DFT results

We ran r²SCAN on CaPdGa [P21/c] and found that its volume is 20.7 Å^3/atom.
When trigonal ScHf₃C₂Se₂ [P3m1] is calculated with MACE-MPA-0 (machine-learned potential), the lowest Γ-point phonon frequency excluding acoustic modes (imaginary reported as negative) is 65.12 cm-1.
We ran HSE06+D3 on trigonal AsSeBr [P3m1] and found that its calculated direct gap Eg,dir is 1.825 eV and its median optical transition energy E_med is 4.330 eV.
We ran rev-vdW-DF2 on triclinic W₂O₃I₂Br₂ [P1] and found that its calculated band-gap energy is 0.00 eV.
We ran r²SCAN on orthorhombic TiCo₄Ga₃ [Pmmm] (on the lattice of MnCo4Ga3) and found that its electronic DOS in a window of about ±0.2 eV centered on the Fermi energy is 0.435 states/eV per atom, its spin polarisation near the Fermi level is 25.88 % and its maximum local spin moment is 0.721 μ_B.
When cubic YTiF₆ [Fm3̄m] (+1% biaxial strain in the (110) plane, other dimensions held) is calculated with r²SCAN, the maximum local spin moment is 0.906 μ_B.
We ran MS1 on tetragonal MnFe₄Pt₄Ni [P4mm] and found that its electronic DOS in a window of about ±0.2 eV centered on the Fermi energy is 0.585 states/eV per atom, its spin polarisation near the Fermi level is -41.09 % and its maximum local spin moment is 3.678 μ_B.
We ran rev-vdW-DF2 on trigonal MoZrSnSe₆ [P312] and found that its polycrystalline shear modulus in the Voigt-Reuss-Hill approximation is 20.37 GPa, its aggregate Young's modulus Y (VRH) is 51.90 GPa, its c11 is 82.07 GPa, its c12 is 35.33 GPa, its c13 is 19.32 GPa and its c33 is 49.57 GPa.
We ran r²SCAN on Cd3Sn4S3Se4 [R3m] and found that its calculated direct gap Eg,dir is 0.421 eV.
Experimentally, unstrained CsBr (CsCl type, Pm-3m) has a band gap of 7.3 eV (mostly low-temperature values). We ran DD-r2SCANH on CsCl-type CsBr [Pm3̄m] (-2.4% biaxial strain in the (110) plane) and found that its calculated band-gap energy is 7.15 eV.
When cubic ErZrCo₂ [Fm3̄m] (+3% biaxial strain in the (110) plane) is calculated with HSE06, the electronic DOS in a window of about ±0.2 eV centered on the Fermi energy is 0.478 states/eV per atom, the spin polarisation near the Fermi level is 21.16 %, the maximum local spin moment is 2.731 μ_B, the E_strained − E_unstrained is 18.48 meV per atom and the mean in-plane normal stress in the tension-positive convention is 5.063 GPa.
When monoclinic Na₂Pt₄SeS₅ [Cm] is calculated with PBEsol, the calculated direct gap Eg,dir is 0.885 eV.
We ran r²SCAN on cubic Y₂Si₂O₇ [Fd3̄m] (-0.5% uniaxial strain along [110]) (remark: doubtful) and found that its CBM effective mass is 1.30 m_0.
As measured, unstrained CdTe (F-43m) has a volume of 34.01 Å³/atom (diffraction). When wurtzite CdTe [P6₃mc] (+1.6% biaxial strain in the (10-10) plane) is calculated with bond-order (force field), the volume is 34.7 Å^3/atom.
We ran r²SCAN on trigonal CuZnO₂ [P3m1] (-2% uniaxial strain along [1-100]) and found that its electronic DOS in a window of about ±0.2 eV centered on the Fermi energy is 0.654 states/eV per atom, its average electron speed at the Fermi level is 2.238 10⁵ m/s, its E_strained − E_unstrained is 1.321 meV per atom and its applied uniaxial stress (σ > 0 for tension) is -1.824 GPa.
We ran TASK on orthorhombic Ti₃Co₅Al₄ [Pmm2] (remark: doubtful) and found that its calculated band-gap energy is 0.00 eV.
We ran PBEsol on orthorhombic Mo₄Ag₃ [Fmmm] and found that its elastic-constant Debye temperature TD is 293.4 K.
We ran HSE06 on tetragonal Sr₃Ge₂O₇ [I4/mmm] (+3% uniaxial strain along [110], other dimensions held) and found that its calculated direct gap Eg,dir is 3.516 eV.
We ran PBEsol on orthorhombic ordered Sn₀.₅Si₃.₅C [Imm2] and found that its formation energy from the elements is 0.20 eV/atom.
We ran r²SCAN on Na3PuO4 [Fmmm] (+3.6% biaxial strain in the (001) plane, other dimensions held) and found that its net magnetic moment μ is 0.38 μB/atom.
When tetragonal MnPt₆In [P4/mmm] is calculated with SCAN, the volume is 15.1 Å^3/atom.
We ran rMS-RPBEl on tetragonal AuCuHgSnTe₄ [I4̄] (remark: doubtful: it includes the strain energy of another functional's geometry) and found that its formation energy from the elements is -0.15 eV/atom.
When orthorhombic FeCo₃Ag [Cmcm] is calculated with PBEsol+DMFT, the calculated band-gap energy is 0.00 eV.
When tetragonal TaWNb₂Si₄Sb₄ [I4mm] is calculated with SG4, the volume is 17.6 Å^3/atom.